compound	symmetry	system	theory	remark	result	experiment
carbon ditelluride	#136	-	LDA	-	atomic volume 31.0 Å^3/atom	-
MoRh2Al3	#123	-	HLE17	-	net spin moment 0.21 μ_B/atom	-
Cs2KVBr6	#225	using the Cs2KVCl6 cell parameters	MS2	doubtful: the average over energy may be far from the value at the Fermi level itself, and can even change the other way	density of states within about 0.2 eV of the Fermi energy 0.726 states/eV per atom	-
CoNiCu6	#123	-	EAM (force field)	-	elastic constant C44 88.94 GPa; Voigt-Reuss-Hill Poisson ratio ν_VRH 0.306; polycrystalline longitudinal elastic wave velocity vl 4.842 km s⁻¹; speed of sound (shear waves, polycrystal) 2.562 km s⁻¹; Debye temperature derived from elastic moduli 376.4 K	-
Ti3Co3NiPtAl2	#8	uniaxial strain ε = -3.6% along [010]	MACE-MPA-0 (machine-learned potential)	-	atomic volume 13.2 Å^3/atom	-
TiMoNiRu5	#25	using the TiMoNiAl5 cell parameters	PBEsol	-	reflectance at 589 nm 69.73 %; refractive index at 589 nm 3.805; extinction coefficient at 589 nm 5.216; refractive index at 193 nm 0.690; extinction coefficient at 193 nm 2.427	-
BaAu3Ni2	#191	-	PET-OMat-S (machine-learned potential)	-	softest optical mode frequency at q = 0 (negative if unstable) 64.39 cm-1	-
CFN	#107	-	rVV10	-	softest optical mode frequency at q = 0 (negative if unstable) 135.6 cm-1	-
CoSn4	Ccce	-	PBEsol	-	formation enthalpy -0.12 eV/atom	-
ordered Ba0.2Ca0.8Te0.6Se0.4	#8	-	r2SCAN+D4	-	calculated band-gap energy 1.93 eV	-
Sc3AlSe3S3	#146	-	PBE0	-	calculated direct band gap 3.353 eV	-
β-cesium lead iodide	-	-	PET-MAD-S 1.6 (machine-learned potential)	-	Debye temperature derived from elastic moduli 105.9 K	-
PtAuSb2	#164	-	PBEsol	-	softest optical mode frequency at q = 0 (negative if unstable) 47.45 cm-1	-
cubic lanthanum ferrite	-	-	MACE-MPA-0 (machine-learned potential)	-	atomic volume 12.3 Å^3/atom	LaFeO3 (Pnma): volume 12.10 Å³/atom (50 K, diffraction)
K2NiF4-type Rb2ZnF4	I4/mmm	-	SG4	-	mh* (harmonic average over directions) 1.297 m₀	-
NiLu2S4	#227	-	MS-PBEl	not the ground state	atomic volume 22.0 Å^3/atom	-